Calculations on Ag₃In (space group P3̄m1) with PBEsol (remark: without LO-TO splitting) yield a highest optical phonon frequency at Γ of 169 cm-1.
With r2SCAN+rVV10, we obtain for InGaO3 (space group R-3) (+2% biaxial strain in the (0001) plane) (remark: without LO-TO splitting) a highest optical phonon frequency at Γ of 643 cm-1.
Calculations on HfF₂I₂ (space group Cmmm) with PBE+D3(BJ) (remark: without LO-TO splitting) yield a highest optical phonon frequency at Γ of 426 cm-1.
With PBEsol+D3(BJ), we obtain for HgZnSe₂ (space group R3m) (remark: without LO-TO splitting) a highest optical phonon frequency at Γ of 234 cm-1.
Calculations on ZrGeSiO₆ (space group P2) with rigid-ion Morse (force field) (remark: without LO-TO splitting) yield a highest optical phonon frequency at Γ of 1073 cm-1.
With PET-OMat-S (machine-learned potential), we obtain for HfMoN₂ (space group P6̄) (remark: without LO-TO splitting) a highest optical phonon frequency at Γ of 674 cm-1.
Calculations on a nanosheet of WMoSe₄ (+1% biaxial strain in its plane) with r2SCAN (remark: without LO-TO splitting) yield a highest optical phonon frequency at Γ of 338 cm-1.
Calculations on ScInN₂ (space group P4/mmm) (+1.2% uniaxial strain along [110]) with PBEsol (remark: without LO-TO splitting) yield a highest optical phonon frequency at Γ of 513 cm-1.
Calculations on YGa4N5 (space group Immm) with PET-OMAD-S (machine-learned potential) (remark: without LO-TO splitting) yield a highest optical phonon frequency at Γ of 661 cm-1.
Calculations on alpha-B (space group R3̄m) (+0.75% uniaxial strain along [1-100]) with PBEsol (remark: without LO-TO splitting) yield a highest optical phonon frequency at Γ of 1182 cm-1.
With r2SCAN, we obtain for SiGe (space group Pmma) (remark: without LO-TO splitting) a highest optical phonon frequency at Γ of 487 cm-1. In the lab, Si0.5Ge0.5 (diamond-type random alloy, Fd-3m) shows a highest zone-centre phonon of 490 cm⁻¹ (film, 300 K, Raman scattering).
Calculations on CsLaAu₄O₈ (space group I4̄) with MACE-MPA-0+D3(BJ) (machine-learned potential) (remark: without LO-TO splitting) yield a highest optical phonon frequency at Γ of 609 cm-1.
With PET-MAD-S 1.6+D3(BJ) (machine-learned potential), we obtain for In2GaAlSb4 (space group Cm) (remark: without LO-TO splitting) a highest optical phonon frequency at Γ of 313 cm-1.
With PBEsol, we obtain for PTaO₄ (space group Cmmm) (remark: without LO-TO splitting) a highest optical phonon frequency at Γ of 766 cm-1.
With LDA, we obtain for SnMg (space group Fm3̄m) (remark: without LO-TO splitting) a highest optical phonon frequency at Γ of 210 cm-1.
Calculations on cubic SbK3 (space group Fm-3m) with r2SCAN (remark: without LO-TO splitting) yield a highest optical phonon frequency at Γ of 118 cm-1.